Simulation summary

r2SCAN+rVV10 with independent particles and HSE06's gap, at long wavelengths gives YInO3 (P63cm) a long-wavelength birefringence in the independent-particle approximation of 0.012 and an index of refraction n(λ → ∞) at the independent-particle level of 1.95.
r2SCAN+rVV10 gives SnSiTe3 (C2/m) an incompressibility of 22 GPa.
r2SCAN meta-GGA predicts that the (10-17) surface of Y2AsS (R-3m) has a surface formation energy of 0.98 J/m².
HSE06 hybrid DFT gives Mg3TeO6 (R-3) a κL along the highest-κL direction (HSE06, 300 K) of 7.48 W/m-K.
HSE06 hybrid DFT gives NiSeO4 (Cmcm) a calculated bandgap of 4.36 eV.
r2SCAN meta-GGA predicts that Ti4Mn2Si5 (Ibam) has a total magnetic moment per atom of 0.00 μB/atom.
r2SCAN meta-GGA predicts that Ca3Pd4Ge4 (Immm) has a ρ of 6.65 g/cm3, an E_compound − E_competing phases of 59 meV atom⁻¹, an energy of cohesion of 4.21 eV per atom and a DOS at the Fermi level of 0.45 per eV per atom.
GGA-PBEsol predicts that La2InSb4 (P-4m2) has a formation energy of -0.78 eV per atom.
r2SCAN meta-GGA gives berthierite (FeSb2S4) (Pnma) an incompressibility of 33 GPa. Experimentally, it has a bulk modulus of 37.2 GPa (single crystal, 295 K, single-crystal X-ray diffraction to 8 GPa).
r2SCAN meta-GGA predicts that ZrNb5C6 (C2/m) has a modulus of elasticity in shear of 207 GPa and an E-modulus of 504 GPa.
r2SCAN meta-GGA gives Nd3AuO (Cmcm) a formation energy of -1.57 eV per atom.
HSE06 hybrid DFT predicts that ZnAlAsSe (Cc) has a calculated smallest valence-to-conduction band separation at the same k-point of 2.54 eV.
Meep, on r2SCAN+rVV10 with the gap of HSE06 gives BeSnSb2 (I-42d) an image contrast of the mask's dense lines of 92.1 % and a two-pitch best-focus delta of the mask of 12.8 nm.
linear response in r2SCAN predicts that MoB3 (R-3m) has an EPC constant λ of 0.24.
r2SCAN+rVV10 gives LiBeAs (P4/nmm) a total magnetic moment per atom of 0.00 μB/atom.
r2SCAN meta-GGA predicts that a (001)-oriented ZrTaSb surface (Pnma) has a surface formation energy of 1.68 J/m².
GGA-PBEsol predicts that Ti2Nb2C3 (R-3m) has a modulus of elasticity in shear of 136 GPa and an E-modulus of 345 GPa.
r2SCAN meta-GGA predicts that Ba2Hg3Tl3 (P-6m2) has a formation energy of -0.42 eV per atom.
r2SCAN+rVV10 predicts that Zr4AsTe5 (C2/m) has a formation energy of -1.11 eV per atom.
r2SCAN meta-GGA gives WC-type HfS (P-6m2) a T_vis (daylight, 10 nm thick film) of 23 %, a −ε1/ε2 at 633 nm of 0.00, a power reflection coefficient at 633 nm of 51 %, a variation of reflectance R with polarisation at 633 nm of 5 points, a mean imaginary relative permittivity ε″ due to interband transitions in the 800–2500 nm range of 14.4 and a mean absorption cross section per unit volume of a small sphere in water at wavelengths from 700 to 1350 nm of 2.91 μm² per μm³.
r2SCAN meta-GGA gives Ti4C3N (R-3m) a modulus of elasticity in shear of 211 GPa and an E-modulus of 502 GPa.
r2SCAN meta-GGA gives a (001)-oriented TiTaC2 surface (P4/mmm) a surface formation energy of 1.74 J/m².
r2SCAN meta-GGA predicts that CaZrAs2 (R-3m) has a calculated bandgap of 0.00 eV.
the bands' velocities (r2SCAN, with PBEsol's spin-orbit correction) predicts that NbWB3 (Cmcm) has an intraband plasma energy at the r2SCAN level of 5.61 eV.